- Cu2CdSiS2Te2 (space group C2), uniaxial strain ∥ [001]: -2%: r²SCAN+D3(BJ)-ATM energy difference ΔE with respect to the unstrained lattice 1.375 meV/atom, longitudinal stress in uniaxial tension (+) or compression (−) -0.942 GPa
- BaPt3Si2 (space group P6/mmm): PET-OMat-S (machine-learned potential) V/N 18.9 Å^3/atom
- NbRh2Zn (space group I4/mmm): HSE06 ΔEf -0.72 eV per atom
- Zr5CN4 (space group P-6m2): rev-vdW-DF2 N(E) within ~0.2 eV of EF 0.653 states/eV per atom
- Rb4AlGa3Si2Ge2 (space group Imm2), uniaxial strain ∥ [001]: +2.4%: HSE06 calculated direct gap Eg,dir 0.615 eV
- strontium orthosilicate (Sr2SiO4) (space group I4/mmm): PET-OMat-S (machine-learned potential) compression modulus 125 GPa
- AlB2-type chromium diboride: PBEsol (remark: without LO-TO splitting) maximum zone-center phonon frequency (no LO-TO splitting) 949 cm⁻¹
- Co2HfGa (space group P4/mmm), (001) in-plane biaxial strain of -3%: r2SCAN (remark: without LO-TO splitting) maximum zone-center phonon frequency (no LO-TO splitting) 262 cm⁻¹
- Y6Cu2AlIn3 (space group I4mm): HISS calculated energy gap 0.00 eV
- Zr2VTa (space group R-3m): r2SCAN (remark: not the ground state) net spin moment 0.01 μ_B/atom
- MgInAlO4 (space group R3m), uniaxial strain ∥ [0001]: +1%: r2SCAN ⟨ε⊥⟩ -0.288 %
- MgAg2SbS4 (space group I-42m), at the lattice parameters of MgCu2SbS4: HSE06 calculated energy gap 0.00 eV
- BeOsSi (space group I4mm): LDA calculated direct gap Eg,dir 1.456 eV
- KIrS2 (space group R3m), uniaxial strain ∥ [0001]: +1.5%: r2SCAN V/N 20.4 Å^3/atom
- Ba2CaS3 (space group Immm): GLLB-SC (remark: doubtful) hole effective mass (harmonic mean over directions) 0.705 m_0
- 1T-TiS2 (space group P-3m1), +1% uniaxial strain along [11-20]: r²SCAN+D3(BJ) (remark: doubtful: the gap is so narrow that the bands may be crossed or inverted) calculated energy gap 0.12 eV [expt.: TiS2 (P-3m1): band gap 0.3 eV (give or take 0.1, an indirect gap, at an unstated temperature, by angle-resolved photoemission, on a nearly stoichiometric sample)]
- Pt3Sn (space group P63/mmc), on the lattice of Ni3Sn: optPBE-vdW calculated energy gap 0.00 eV
- Ba2Cu2CoO2S2 (space group I4/mmm), at 3 GPa: LDA net spin moment 0.20 μ_B/atom
- Mg2AuAlTe4 (space group I-42m): PBEsol electron band mass 0.11 m_0
- Ni3SnN (space group Pm-3m), (111) in-plane biaxial strain of +1.5%: PBEsol+DMFT calculated energy gap 0.00 eV
- K2NaYI6 (space group R3): r2SCAN εs 6.8
- Heusler NbRu2Al: LDA N(E) within ~0.2 eV of EF 0.090 states/eV per atom
- NiAu4Ag (space group P4/mmm), +4.5% shear strain between [100] and [001]: EAM (force field) (remark: without LO-TO splitting) maximum zone-center phonon frequency (no LO-TO splitting) 197 cm⁻¹
- Zn2Ga2S5 (space group P-3m1): r²SCAN+D3(BJ) hole effective mass (harmonic mean over directions) 0.726 m_0